With MACE-MPA-0 (machine-learned potential), we obtain for tetragonal K2CdTiO4 (space group I-4) (remark: doubtful: it relaxed to a cell whose proportions differ from the given one's by over 8%) an elastic constant C44 of 24.16 GPa, a Poisson's ratio (Hill average) of 0.359, a longitudinal speed of sound in a polycrystal of 4.091 km/s, a transverse speed of sound in a polycrystal of 1.917 km/s and an elastic Debye temperature of 242.5 K.
Calculations on HfCrAl6 (space group P4/mmm) with optB88-vdW+SOC yield a density of states within about 0.2 eV of the Fermi level of 0.408 states/eV per atom, a largest spin moment on one atom of 1.779 μB and a largest orbital moment on one atom, in size of 0.003 μB.
As measured, CO2 (Pa-3) has a volume of 14.82 Å³/atom (150 K, diffraction). With MACE-MPA-0+D3(BJ) (machine-learned potential), we obtain for CO2 (space group Pa-3) a volume of 17.3 Å³ per atom.
With HSE12s, we obtain for trigonal CsMnFeCl6 (space group P312) (remark: not the ground state) a calculated band gap of 3.17 eV.
With DFT (PBEsol), we obtain for hexagonal GdGa2 (space group P6/mmm) (+3% uniaxial strain along [1-100], other dimensions held) a density of states within about 0.2 eV of the Fermi level of 0.531 states/eV per atom, a mean Fermi velocity of 4.857 10⁵ m/s, a spin polarisation near the Fermi level of -22.99 %, a largest spin moment on one atom of 6.843 μB, an energy relative to the unstrained cell of 9.724 meV/atom and a uniaxial stress, positive in tension of 4.938 GPa.
When unstrained Ar (fcc, Fm-3m) is measured, the band gap is 14.2 eV. With DSH, we obtain for fcc Ar (space group Fm-3m) (+0.8% biaxial strain in the (111) plane) (remark: doubtful: the differences between the cells may be largely numerical noise or rounding) a calculated smallest direct gap of 14.74 eV.
With hybrid DFT (HSE06), we obtain for orthorhombic Pb4SnSe2Te3 (space group Imm2) a calculated smallest direct gap of 0.745 eV.
Calculations on tetragonal ordered Hf0.8Zr0.2Co (space group P4/mmm) with DFT (r2SCAN) yield a largest spin moment on one atom of 1.434 μB.